Computed values

r²SCAN gives TaTi3Ru4Ni4Pt4 [Immm] a heat of formation of -0.6 eV/atom.
HSE gives BaZn2Al4Ga [Immm] a calculated electronic band gap of 0.0 eV.
OFR2 gives As substituting for N (site 2 of 2) in Nb6CN2 [P312] (1 in 6) (remark: doubtful: it includes the strain energy of another functional's geometry) an energy of substitution of 4.8 eV.
r²SCAN gives PdS [P42/mmc] a mean atomic volume of 19 Å3/atom. When PdS (P42/m) is measured, the volume is 17.08 Å³/atom (diffraction).
GGA-PBEsol predicts that MgCd3HgSeTe4 [Cm] has a compression modulus of 42 GPa.
BEEF-vdW gives a neutral S vacancy (site 2 of 2) in Pt5S4Se6 [P-3m1] (45-atom cell, from the pure elements) (remark: doubtful: it includes the strain energy of another functional's geometry) a ΔE_f of 1.5 eV.
GGA-PBEsol gives Pb substituting for Bi in Zr6CuBi2 [P-62m] (25% Pb) a near-Fermi-level density of states (DOS, window half-width ≈ 0.4 eV) of 0.901 states/eV per atom.
r²SCAN predicts that a Hf atom occupying a Ti lattice site (HfTi) (site 3 of 3) in CrTi3TaC5 [R3m] (1 in 12) has a cell parameter a of 3.093 Å, a unit-cell parameter c of 37.15 Å, an average distance from the dopant site to its 6 nearest neighbors of 2.233 Å and a volume change per atom of 1.221 %.